Computed values

| Formula | Symmetry | Case | expt. | Theory | Result |
|---|---|---|---|---|---|
| K3PdP2I | P21/m | - | - | r²SCAN+rVV10 | crystal density 3.25 g/cc; energy relative to the most stable decomposition products 37 meV atom⁻¹; atomization energy per atom 3.14 eV atom⁻¹ |
| C3H2N2Cl12 | P1 | - | - | r²SCAN+D4 | crystal density 1.86 g/cc |
| orthorhombic La₂CoO₄ | - | - | - | r²SCAN+U+rVV10 | enthalpy of formation -3.04 eV atom⁻¹ |
| monoclinic CaFeF₆ | Cc | element: Li | - | r²SCAN+U | avg. E_bind of interstitial Li 6.61 eV atom⁻¹; V_avg for Li intercalation 6.61 V; volume increase of the Li-filled structure relative to the unfilled host 0.8 %; energy above competing phases after full Li insertion -10 meV atom⁻¹; average voltage V_ave on Li uptake 6.61 V |
| orthorhombic Cs₃TlPoS | Pmn2₁ | - | - | HSE06 | calculated bandgap 2.12 eV |
| tetragonal CsAg₂NbO₄ | I-42m | - | - | HSE06 | calculated smallest direct gap 3.77 eV; crystal density 5.75 g/cc; energy relative to the most stable decomposition products 77 meV atom⁻¹ |
| orthorhombic TaV₂Co₃Sb₃ | Imm2 | - | - | PBE | largest local moment 1.45 μ_B; Js 0.23 T; absolute spin polarisation at the Fermi level 100 %; ferromagnetic stabilization energy relative to the lowest competing magnetic order 36 meV per magnetic atom |
| monoclinic Sb₂SeS₂ | P2₁ | - | Sb2SeS2 (alloy, Pnma): band gap = 1.42 eV (film, optical transmission) | an optimally tuned hybrid with spin-orbit coupling | calculated bandgap 1.99 eV |
| hexagonal Zr₅Sb₃ | P6₃/mcm | compare: elements | - | PBEsol | PBEsol equilibrium volume 21.84 Å³/atom; PBEsol formation enthalpy ΔHf at 0 K -0.752 eV atom⁻¹; largest magnetic moment on any atom in GGA-PBEsol 0.00 μ_B |
| orthorhombic ReC | Pmma | - | - | PBE | enthalpy of formation 0.88 eV atom⁻¹ |
| tetragonal SrPr₂Sc₂O₇ | I4/mmm | - | - | r2SCAN | atomic volume 14.0 Å³/atom |
| Cs2Fe(SO4)F2 | P21 | - | - | r²SCAN+U | largest local moment 3.33 μ_B; Js 0.00 T; ferromagnetic stabilization energy relative to the lowest competing magnetic order -3 meV per magnetic atom |
| monoclinic LiGa₂BrCl₆ | C2 | - | - | r²SCAN+rVV10 | enthalpy of formation -1.47 eV atom⁻¹ |
| Pa3Ni2 | R-3 | - | - | r2SCAN | enthalpy of formation -0.18 eV atom⁻¹ |
| hexagonal HfIrGe | P-62m | - | - | r2SCAN | energy relative to the most stable decomposition products 10 meV atom⁻¹ |
| tetragonal LiAuBr₄ | P-42c | - | - | HSE06 | calculated bandgap 2.17 eV |